First-principles data

Li₂O (lithia) [Cmcm, No. 63]; r²SCAN; V/N 8 Å^3/atom; vs measured: Li2O (Fm-3m): volume 8.23 Å³/atom (diffraction)
Zr2PdAu3Zn2 [P-4m2]; PBE; V/N 18 Å^3/atom
Ni₈MnMgLa₂ [I4̄2d, No. 122]; r²SCAN; V/N 15 Å^3/atom
KNbO3 [Pm-3m]; r²SCAN; V/N 13 Å^3/atom; vs measured: KNbO3 (P4mm): volume 12.98 Å³/atom (diffraction)
stibnite (antimony(III) sulfide); r²SCAN; V/N 26 Å^3/atom; vs measured: volume 24.37 Å³/atom (diffraction)
CoBa₂O₄ [Cmcm, No. 63]; r²SCAN; V/N 18 Å^3/atom; vs measured: CoBa2O4 (P21/c): volume 16.64 Å³/atom (293 K, diffraction)
NiHf₄P [P4/mcc, No. 124]; r²SCAN; V/N 18 Å^3/atom
NiZrGe [Pnma, No. 62]; r²SCAN; V/N 16 Å^3/atom